How well do first-principles methods describe Li2GeTeO6 (R3)?

### Lattice constant a
| source | value | notes |
|---|---|---|
| DFT-PBE | 5.061 Å | calculated |
| DFT-PBEsol | 5.029 Å | calculated |
| experiment | 5.008 Å | diffraction |

### Band gap
| source | value | notes |
|---|---|---|
| GLLB-SC | 3.44 eV | calculated |
| DFT-r2SCAN | 4.10 eV | calculated |
| PBEsol+D3(BJ) | 3.21 eV | calculated |
| B3LYP | 5.18 eV | calculated |
| revTPSS | 1.93 eV | calculated |
| HSE06@PBE | 3.13 eV | calculated |
| DFT-HSE06 | 5.26 eV | calculated |
| HSEsol | 3.08 eV | calculated |
| rSCAN | 3.84 eV | calculated |
| LAK | 2.79 eV | calculated |
| DFT (LDA) | 1.67 eV | calculated |
| DFT-PBE | 1.77 eV | calculated |
| GW (G0W0@PBE) | 3.41 eV | calculated |
| DFT-PBEsol | 1.62 eV | calculated |
| experiment | 4.65 eV | powder, diffuse reflectance |

### Lattice constant c
| source | value | notes |
|---|---|---|
| DFT-PBE | 13.24 Å | calculated |
| DFT-PBEsol | 14.34 Å | calculated |
| experiment | 14.342 Å | diffraction |
| experiment | 14.335 Å | single crystal, 273 K, single-crystal X-ray diffraction |